{"compound": "potassium lithium zinc oxide (KLiZnO₂)", "space_group": "C2/m", "method": "r2SCAN", "atomic volume [Å³/atom]": 12.7}
{"compound": "lead bismuth selenide (Pb₄Bi₂Se₇)", "space_group": "R-3m", "system": "(0001)-oriented surface", "method": "r2SCAN", "surface formation energy [J/m²]": 0.04}
{"compound": "SrLa₄Pt₄ intermetallic", "space_group": "Pnma", "method": "r2SCAN", "calculated density [g/cm3]": 9.90, "decomposition energy ΔE_d (compound minus competing phases) [meV/atom]": 48, "atomisation energy per atom [eV/atom]": 5.55, "electronic density of states at the Fermi level N(E_F) [per eV per atom]": 0.75}
{"compound": "La3PBr3", "space_group": "I4132", "method": "r2SCAN", "net magnetic moment μ [μB/atom]": 0.00}
{"compound": "InGa2AlO6", "space_group": "C2/c", "method": "r²SCANh", "calculated VBM–CBM gap [eV]": 3.71}
{"compound": "Fe₃Ni₄Ga intermetallic", "space_group": "I4/mmm", "system": "(114)-oriented surface", "method": "r2SCAN", "work function Φ [eV]": 4.88}
{"compound": "In₃₁TcTe₁₆S₃₂", "space_group": "P1", "method": "r²SCAN+rVV10", "bulk modulus B [GPa]": 20}
{"compound": "zirconium tin selenide (ZrSn₂Se₄)", "space_group": "Pbam", "method": "r²SCAN+rVV10", "bulk modulus B [GPa]": 21}
{"compound": "Pu₅AsS₄", "space_group": "I4/m", "method": "r2SCAN", "maximum local magnetic moment [Bohr magnetons]": 5.03, "μ_0M_s [T]": 1.39, "absolute spin polarisation at the Fermi level [%]": 74, "energy change from FM to the most stable non-FM ordering [meV per magnetic atom]": 13}
{"compound": "ZrGe₂O₆", "space_group": "P4₂/mnm", "method": "G₀W₀@r²SCAN", "calculated direct–fundamental quasiparticle gap difference (G₀W₀, electron–hole interaction neglected) [eV]": 0.00}
{"compound": "trirutile Cr₂WO₆", "system": "double counting: following, kelvin: 600, wavelength: 633", "method": "r²SCAN+DMFT at 600 K with no U on the anions, paramagnetic, at long wavelengths", "n(ω→0) from DMFT": 2.60}
{"compound": "Zr₈Al₁₆C₁₉F", "space_group": "R3m", "system": "NM calculation", "method": "r2SCAN", "calculated density [g/cm3]": 4.41, "atomisation energy per atom [eV/atom]": 6.25, "electronic density of states at the Fermi level N(E_F) [per eV per atom]": 0.085}
{"compound": "sulvanite-type Cu3VTe4", "space_group": "P-43m", "method": "an optimally tuned hybrid with spin-orbit coupling", "calculated VBM–CBM gap [eV]": 1.08}
{"compound": "Rb2HgF4", "space_group": "I4/mmm", "system": "(110) surface", "method": "r2SCAN", "surface formation energy [J/m²]": 0.25}
{"compound": "lutetium aluminum carbide (Lu₆Al₂C)", "space_group": "P4/mmm", "method": "r²SCAN+rVV10", "formation energy [eV/atom]": -0.40}
{"compound": "PbZn₃₁O₁₆Se₁₆", "space_group": "C2", "method": "r²SCANh", "formation energy [eV/atom]": -1.16}
{"compound": "α-MnB₂O₄", "system": "(102)-oriented surface", "method": "r²SCAN+U", "surface formation energy [J/m²]": 0.98}
{"compound": "calcium aluminum oxide (CaAl₂O₄)", "space_group": "P2₁", "system": "(10-1)-oriented surface", "method": "the study of adsorption in HSE06 (starting from r²SCAN's structures)", "ΔE_ads(NH₃) at the HSE06 level [eV]": -1.16}
{"compound": "AgIn₂AsSe₂", "space_group": "Cc", "method": "r2SCAN", "calculated density [g/cm3]": 5.58, "decomposition energy ΔE_d (compound minus competing phases) [meV/atom]": 17, "atomisation energy per atom [eV/atom]": 3.07}
{"compound": "PdSO4", "space_group": "C2/c", "method": "r2SCAN", "calculated VBM–CBM gap [eV]": 1.47}
{"compound": "strontium gallium molybdenum oxide (Sr₂GaMoO₆)", "space_group": "I4/m", "method": "r²SCAN+U", "net magnetic moment μ [μB/atom]": 0.00}
{"compound": "monoclinic Mo₉O₂₆", "space_group": "P2/c", "method": "HSE06", "atomic volume [Å³/atom]": 14.4, "experiment": "volume 13.86 Å³/atom (diffraction)"}
{"compound": "Mg2HgCdSe4", "space_group": "I-42m", "system": "atoms: as cut", "method": "G₀W₀@r²SCAN", "calculated fundamental band gap from G₀W₀ [eV]": 2.38}
{"compound": "SnS2", "space_group": "Fd-3m", "system": "interstitial Ag", "method": "the study of a defect (r²SCAN, against HSE06's band edges)", "formation energy of the defect with the Fermi level at mid-gap, under growth conditions that favour it [eV]": -0.64, "midgap interstitial formation energy E_form relative to the elemental phase [eV]": -0.64}